First-principles data

compound & space group & method & remark & result & observed \\
\hline
orthorhombic Ga$_2$EuSe$_4$ & Cccm & r2SCAN+U & - & Neel temperature 2.7 K; mean field temperature 4.0 K; Curie Weiss temperature -4.7 K; magnon bandwidth 0.30 meV; fastest magnon speed 0.22 km/s; slowest magnon speed 0.11 km/s & - \\
Sr7Mn4O15 & P21/c & r2SCAN meta-GGA & - & Neel temperature 53 K; mean field temperature 161 K; Curie Weiss temperature -157 K; magnon bandwidth 31 meV; fastest magnon speed 6.9 km/s & - \\
monoclinic GeVSe$_4$ & P2/m & r2SCAN meta-GGA & - & Neel temperature 221 K; mean field temperature 283 K; Curie Weiss temperature 158 K; magnon bandwidth 181 meV; fastest magnon speed 55 km/s; slowest magnon speed 17 km/s & - \\
NiCoTe2 & Ibam & r2SCAN meta-GGA & With all its spins parallel, the crystal lies 9.7 meV per spin above this order in r2SCAN+rVV10, which is far less than in the model. So its spins don't follow the model, and none of these values can be relied on & Neel temperature 456 K; mean field temperature 598 K; Curie Weiss temperature 377 K; magnon bandwidth 248 meV; fastest magnon speed 38 km/s; slowest magnon speed 28 km/s & - \\
monoclinic Mn$_2$RaO$_4$ & P2$_1$/m & r2SCAN meta-GGA & - & Neel temperature 133 K; mean field temperature 323 K; Curie Weiss temperature -368 K; magnon bandwidth 46 meV; fastest magnon speed 18 km/s & - \\
Rb2Mn3Se4 & Ibam & r2SCAN meta-GGA & - & Neel temperature 199 K; mean field temperature 888 K & - \\
orthorhombic Sn$_2$MnS$_3$ & Pnma & r2SCAN meta-GGA & - & Neel temperature 88 K & - \\
GeV2O4F2 & Pnma & r2SCAN meta-GGA & - & Neel temperature 69 K; magnon bandwidth 52 meV; slowest magnon speed 5.5 km/s & - \\
TiCoNiSi & F-43m & r2SCAN meta-GGA & With all its spins parallel, the crystal lies 52 meV per spin above this order in r2SCAN, which is far more than in the model. So its spins don't follow the model, and none of these values can be relied on & Neel temperature 134 K; Curie Weiss temperature 51 K; magnon bandwidth 93 meV; fastest magnon speed 36 km/s & - \\
monoclinic CrCaO$_3$ & C2/c & r2SCAN meta-GGA & - & Neel temperature 181 K; mean field temperature 231 K; Curie Weiss temperature -156 K; magnon bandwidth 75 meV; fastest magnon speed 27 km/s; slowest magnon speed 20 km/s & CrCaO3 (orthorhombic perovskite): Néel temperature 90 K (parasitic ferromagnetism below this temperature) \\
AgIrBr2F4 & P-1 & r2SCAN meta-GGA & - & Neel temperature 46 K; mean field temperature 59 K; magnon bandwidth 27 meV & - \\
orthorhombic Mn$_2$Ca$_3$O$_7$ & Cmcm & r2SCAN meta-GGA & - & Neel temperature 88 K; mean field temperature 159 K; Curie Weiss temperature -211 K; magnon bandwidth 29 meV; fastest magnon speed 11 km/s; slowest magnon speed 3.6 km/s & Mn2Ca3O7 (Cmc21): Néel temperature 120 K \\
orthorhombic dicalcium manganate & Cmce & r2SCAN meta-GGA & - & Neel temperature 74 K; mean field temperature 171 K; Curie Weiss temperature -204 K; magnon bandwidth 32 meV; fastest magnon speed 13 km/s; slowest magnon speed 0.70 km/s & Ca2MnO4 (layered perovskite, I41/acd): Néel temperature 113 K (approximate) \\
orthorhombic Y$_2$EuSe$_4$ & Pnma & r2SCAN+U & - & Neel temperature 4.8 K; mean field temperature 8.5 K; Curie Weiss temperature 4.3 K; magnon bandwidth 1.1 meV; fastest magnon speed 0.18 km/s; slowest magnon speed 0.08 km/s & - \\
orthorhombic manganese selenide & Amm2 & r2SCAN meta-GGA & - & Neel temperature 244 K; mean field temperature 653 K; magnon bandwidth 81 meV; fastest magnon speed 15 km/s; slowest magnon speed 5.4 km/s & MnSe (Fm-3m): Néel temperature 160 K \\
rhombohedral Cu$_2$PdCoSc$_4$ & R$\bar{3}$m & r2SCAN meta-GGA & - & Neel temperature 167 K; mean field temperature 206 K; Curie Weiss temperature 81 K; magnon bandwidth 115 meV & - \\
tetragonal PdCo$_2$Mg$_2$Sc$_5$ & P4/mbm & r2SCAN meta-GGA & - & Neel temperature 198 K; magnon bandwidth 352 meV; fastest magnon speed 52 km/s & - \\
tetragonal FeMnNbHf & P4mm & r2SCAN meta-GGA & - & Neel temperature 354 K; magnon bandwidth 303 meV; fastest magnon speed 35 km/s; slowest magnon speed 22 km/s & - \\
tetragonal RhEuSi$_3$ & I4mm & r2SCAN+U & - & Neel temperature 29 K; mean field temperature 33 K; Curie Weiss temperature -23 K; magnon bandwidth 3.4 meV & Néel temperature 48 K (for Eu, roughly, of the Eu moments, the upper of two close magnetic transitions, from the magnetic susceptibility, on a single crystal) \\
Pd2VSe4 & C2/m & r2SCAN meta-GGA & - & Neel temperature 106 K; mean field temperature 144 K; Curie Weiss temperature -113 K; magnon bandwidth 58 meV & - \\
tetragonal ZnCo$_2$Mo & P4/mmm & r2SCAN meta-GGA & With all its spins parallel, the crystal lies 55 meV per spin above this order in r2SCAN, which is far less than in the model. So its spins don't follow the model, and none of these values can be relied on & Neel temperature 585 K; mean field temperature 805 K; Curie Weiss temperature -638 K; magnon bandwidth 313 meV; fastest magnon speed 81 km/s & - \\
tetragonal RhVTi$_2$ & P4/mmm & r2SCAN meta-GGA & - & Neel temperature 203 K; mean field temperature 401 K; Curie Weiss temperature -569 K; fastest magnon speed 73 km/s; slowest magnon speed 48 km/s & - \\
ScMnGa & Imma & r2SCAN meta-GGA & With all its spins parallel, the crystal lies 35 meV per spin above this order in r2SCAN, which is far less than in the model. So its spins don't follow the model, and none of these values can be relied on & Neel temperature 399 K; mean field temperature 714 K; Curie Weiss temperature -789 K; fastest magnon speed 53 km/s & - \\
trigonal PtFeSrO$_6$ & P312 & r2SCAN meta-GGA & - & Neel temperature 40 K; mean field temperature 140 K; Curie Weiss temperature -56 K; magnon bandwidth 143 meV; fastest magnon speed 10 km/s; slowest magnon speed 4.3 km/s & - \\